Simulation summary

At the DFT-r2SCAN level, NbZr3C4 (Pm-3m, cubic) shows a total magnetic moment per atom of 0.00 μB per atom.
According to DFT-r2SCAN, BiAuPd4 (P4/mmm, tetragonal) has a bulk modulus K of 151 GPa.
At the DFT (LDA) level, hexagonal GaMn3 shows a magnetisation μ₀M with spins free to rotate of 0.00 T and a ΔE = E(FM) − E(lowest order, noncollinear included) of 161 meV per magnetic atom.
At the r2SCAN+U level, C2/c FeSiO3 clinopyroxene shows a volume of 11.2 Å³/atom. As measured, FeSiO3 (Pbca) has a volume of 10.94 Å³/atom (diffraction).